{"formula": "(10-10)-oriented dhcp Co surface", "sg": "P6₃/mmc, #194", "case": "8.6 Å thick film", "xc": "PBE", "average nearest-neighbor distance ⟨d_NN⟩ [Å]": 2.435, "height difference between the highest and lowest nuclei in the film [Å]": 7.727, "shortest interatomic distance [Å]": 2.421}
{"formula": "(0001)-oriented beta-Ge₃N₄ surface", "sg": "P6₃/m, #176", "case": "4.7 Å thick film", "xc": "PBE0@PBE", "IP [eV]": 7.3}
{"formula": "ZrCuSiAs", "sg": "P4/nmm, #129", "case": "neutral V_Cu defect, 32-atom supercell", "xc": "PBE", "electronic density of states near the Fermi level (within about 0.4 eV) [states/eV per atom]": 0.202}
{"formula": "ZnAl₂O₄ spinel", "xc": "revPBE+D3", "remark": "doubtful: it includes the strain energy of another functional's geometry", "E_form [eV per atom]": -2.7, "experiment": "formation enthalpy -2071 kJ/mol, or -3.0668 eV/atom (298 K)"}
{"formula": "In₄Te₂SeS", "sg": "Cm, #8", "xc": "PBE+D3(BJ)", "average interlayer distance d [Å]": 8.376}
{"formula": "4H-SnS₂", "case": "two-dimensional crystal, 3-layer-thick film", "xc": "SCAN", "calculated E_g^dir [eV]": 1.863, "experiment": "bulk SnS2 (CdI2 type (C6), P-3m1): smallest direct gap 2.88 eV (direct transition, optical absorption)"}
{"formula": "alpha-quartz SiO₂", "xc": "PBEsol", "mean atomic volume [A^3/atom]": 13, "experiment": "volume 12.58 Å³/atom (298 K, diffraction)"}
{"formula": "(001)-oriented Ta₂VSi₆ surface", "sg": "C222, #21", "case": "6.5 Å thick film", "xc": "PBE", "surface energy [J m⁻²]": 2.3}
{"formula": "NiNbO4", "sg": "P2/c", "case": "(001) surface, 9.9 Å film", "xc": "r2SCAN", "conduction band minimum below the vacuum level [eV]": 7.0}
{"formula": "(110)-oriented Mg₄ZnO₅ surface", "sg": "I4/mmm, #139", "case": "4.2 Å thick film", "xc": "MACE-MPA-0+D3(BJ) (machine-learned potential)", "surface energy [J m⁻²]": 1.1}
{"formula": "W₃MoS₄Se₄", "sg": "Pm, #6", "xc": "PBE+D3(BJ)", "unit cell dimension a [Å]": 5.563, "b-axis length [Å]": 3.216, "c [Å]": 12.49}
{"formula": "Sn₄S₅Se₃", "sg": "P1, #1", "xc": "HSE06", "calculated maximum gap around the Fermi energy [eV]": 1.382, "calculated E_gap (HOMO-LUMO) [eV]": 1.382, "experiment": "SnS1.25Se0.75 (alloy, P-3m1): optical gap 1.71 eV (300 K, piezoreflectance)"}
{"formula": "NbSiC₂", "sg": "Cm, #8", "xc": "PBE", "theoretical density [g/cm³]": 5.059, "average nearest-neighbor distance ⟨d_NN⟩ [Å]": 1.936, "unit cell dimension a [Å]": 5.975, "b-axis length [Å]": 10.19, "c [Å]": 4.689, "angle between the a and c axes of the conventional cell [degrees]": 90.10}
{"formula": "AgAlCl₄", "sg": "C2/m, #12", "case": "two-dimensional crystal, 3-layer-thick film", "xc": "LDA", "conduction band minimum below the vacuum level [eV]": 3.9}
{"formula": "RuRh₂", "sg": "P-3m1, #164", "xc": "PBE", "electronic density of states near the Fermi level (within about 0.4 eV) [states/eV per atom]": 1.101}
{"formula": "TaWTe4", "case": "sheet", "xc": "r2SCAN", "electronic density of states near the Fermi level (within about 0.4 eV) [states/eV per atom]": 0.473}